Simulation summary

| crystal | symmetry | method | spin moment of Fe [μB] | experiment |
|---|---|---|---|---|
| orthorhombic LuFeO3 | Pnma, #62 | optB88-vdW | 3.50 | LuFeO3 (P63cm): ordered moment = 2.84 μB (for Fe, at 6 K, by neutron diffraction, on a bulk sol-gel sample) |